magnesium thioaluminate [P4̄2m, no. 111] | GGA-PBEsol (remark: without LO-TO splitting) | highest optical phonon frequency at Γ: 485 cm-1
stannite CZGeSe [I4̄2m, no. 121], +2% biaxial strain parallel to (001), zero out-of-plane strain | MACE-MPA-0 (machine-learned potential) (remark: without LO-TO splitting) | highest optical phonon frequency at Γ: 230 cm-1
ZnRhIrTa [I4̄m2, no. 119], uniaxial [001] strain of -0.75% | r²SCAN (remark: without LO-TO splitting) | highest optical phonon frequency at Γ: 203 cm-1
T′-lanthanum copper oxide | r²SCAN (remark: without LO-TO splitting) | highest optical phonon frequency at Γ: 493 cm-1 [measured: La2CuO4 (Cmce): highest zone-centre phonon 684 cm⁻¹ (10 K, infrared reflectance with Kramers-Kronig analysis)]
ordered InP₀.₄As₀.₂Sb₀.₄ [R3m, no. 160] | r²SCAN (remark: without LO-TO splitting) | highest optical phonon frequency at Γ: 312 cm-1
ordered VS₁.₅Se₀.₅ [Pm, no. 6] | rVV10 (remark: without LO-TO splitting) | highest optical phonon frequency at Γ: 382 cm-1
ZnSnSe₂ [Cm, no. 8] | HSE (remark: without LO-TO splitting) | highest optical phonon frequency at Γ: 230 cm-1
ZnHg3S3Te [Pmn21] | Stillinger-Weber (force field) (remark: without LO-TO splitting) | highest optical phonon frequency at Γ: 413 cm-1